DFT results

- Cr2Si2Y in I4/mmm, no. 139, (001) in-plane biaxial strain of -1%: TM volume 16 Å³ per atom
- Sc3FeSe6 in R-3: HSE06 (remark: doubtful: the run may have ended in a false, metastable or unconverged electronic or spin state) net moment 0.4 μB per atom
- alpha-molybdenum diboride, (11-20) in-plane biaxial strain of -3%: optB88-vdW volume 9 Å³ per atom [expt.: unstrained MoB2 (P6/mmm): volume = 8.27 Å³/atom (diffraction)]
- WAl in I41/amd: MACE-MPA-0 (machine-learned potential) volume 15 Å³ per atom
- C2Ga2MnMo3 in P3m1, no. 156: PBEsol+DMFT largest lasting moment of a d shell in the paramagnet 1.824 μB, largest instantaneous moment of a d shell 2.559 μB
- Y4C3 in I-43d, at 1.5 GPa: GW (G₀W₀@HSE06) calculated band gap 1.0 eV
- C5H5FBrN in P2_1/m, no. 11: rVV10 energy of formation -0.3 eV per atom
- InN4ScY2 in Pmmm, no. 47: r²SCAN density 6.070 g/cm³, mean distance to the nearest neighbour 2.351 Å, lattice constant a 3.376 Å, lattice constant b 4.740 Å, lattice constant c 6.730 Å, mean distance from the In site to its 6 nearest neighbours 2.423 Å
- Mo3S6Se2W in Imm2, no. 44, at a pressure of 1 GPa: r2SCAN+D3(BJ) mean electron mass 0.62 electron masses
- Ca2CrO4 in I4/mmm, no. 139: r²SCAN density 3.974 g/cm³, mean distance to the nearest neighbour 2.002 Å, lattice constant a 3.692 Å, lattice constant c 12.03 Å, mean distance from the Cr site to its 6 nearest neighbours 1.887 Å
- Cl2CsHgNO3 in P6_3/mmc, no. 194, (10-10) in-plane biaxial strain of +0.5%: PBEsol energy relative to the unstrained cell -0.042 meV/atom, mean in-plane stress, positive in tension 0.096 GPa
- BaNbS3 in Pm-3m, +0.5% biaxial strain in the (001) plane: HSE06 volume 23 Å³ per atom
- C2H8IN in C2/m, at 3 GPa: mTASK (remark: doubtful) hole mass (harmonic mean over directions) 3.078 m_e
- AuC2PTa4 in P-6m2, no. 187: PBEsol density of states within about 0.2 eV of the Fermi level 0.395 states/eV per atom
- ScN in P-6m2: HSE06 calculated band gap 1.0 eV [expt.: ScN (Fm-3m): band gap = 0.9 eV]
- Ga2Mn2Y in I4/mmm, no. 139: SCAN+rVV10 (remark: not the ground state) net moment 1.4 μB per atom